Computed values

* TiGe3O8 (space group P-4m2): evGW0@r²SCAN computed E_g 7.4 eV
* NaBa4CuC2O10 (space group I-42m), at 3 GPa: HSE06 computed E_g 2.8 eV
* ZrCoCuZn (space group F-43m): HSE06 computed E_g 0.0 eV
* Pd8TeS (space group P-4), -1.6% isotropic strain within the (001) plane: r²SCAN+SOC computed E_g 0.0 eV
* NaCl-type barium telluride, +0.75% isotropic strain within the (001) plane: WC computed E_g 1.4 eV
* CaZrO3 (space group Pm-3m), on the lattice of CaGeO3: HSE06 computed E_g 4.9 eV
* MoP (molybdenum phosphide) (space group P-6m2), -2% isotropic strain within the (11-20) plane: HSE06 computed E_g 0.0 eV; vs experiment: unstrained MoP (P-6m2): band gap 0 eV (a metal, no gap)
* InGa2AlAs4 (space group Pmm2), +0.8% isotropic strain within the (100) plane: SOGGA computed E_g 0.4 eV
* Ag3AuSe2 (space group R32): HSE06 computed E_g 1.7 eV; vs experiment: Ag3AuSe2 (I4132): band gap 0.9 eV (powder, diffuse reflectance)
* Ca4SSe3 (space group Cmmm): B3PW91 computed E_g 3.5 eV
* GaPbIO6 (space group P312), -0.5% biaxial strain in the (0001) plane: HSE06 computed E_g 3.1 eV
* TiSiO4 (titanium orthosilicate) (space group Cmmm): PBEsol computed E_g 1.1 eV
* Fe3Ni3Sb2As (space group P-6): PBEsol+DMFT (remark: not the ground state) computed E_g 0.0 eV
* Hf3Zn2Ga (space group P-3m1): PBEsol computed E_g 0.0 eV
* Y2CoPtB (space group P4/mmm): HSE06 computed E_g 0.0 eV
* Hg2ZnSeTe2 (space group Imm2), -1.2% axial strain in the [100] direction: HSE06 computed E_g 0.3 eV
* Ge3S2Se3Te (space group P3m1): HSE06 computed E_g 0.0 eV
* cadmoselite (cadmium selenide), at 2 GPa: PBEsol computed E_g 0.6 eV; vs experiment: CdSe (hexagonal, P63mc) at ambient pressure: band gap 1.7 eV
* CsRbP2F8 (space group C2): PBE0 computed E_g 6.8 eV
* Ca2BiCl (space group R-3m): HISS+SOC computed E_g 0.6 eV
* SnC (space group P42/mnm): SOGGA11 computed E_g 1.1 eV
* BAl3P2Sb2 (space group Cm): LDA computed E_g 0.0 eV
* MoWSe2Te2 (space group P3m1): HSE06 computed E_g 1.2 eV
* Hf2CoPdGe2 (space group P3m1): LDA computed E_g 0.0 eV